{"compound": "trigonal tellurium", "space_group": "P3121, trigonal", "method": "GGA-PBEsol", "cell volume per atom [A^3/atom]": 33.1, "expt.": "volume 33.77 Å³/atom (diffraction)"}
{"compound": "trigonal Sn2SiGe5", "space_group": "P3m1, trigonal", "method": "GGA-PBE", "cell volume per atom [A^3/atom]": 26.4}
{"compound": "orthorhombic PtNiGeSi", "space_group": "Pmc21, orthorhombic", "method": "MACE-MPA-0 (machine-learned potential)", "cell volume per atom [A^3/atom]": 14.4}
{"compound": "tetragonal Ti2Ru2IrRhAl2", "space_group": "I4mm, tetragonal", "method": "PET-MAD-S 1.6 (machine-learned potential)", "cell volume per atom [A^3/atom]": 14.1}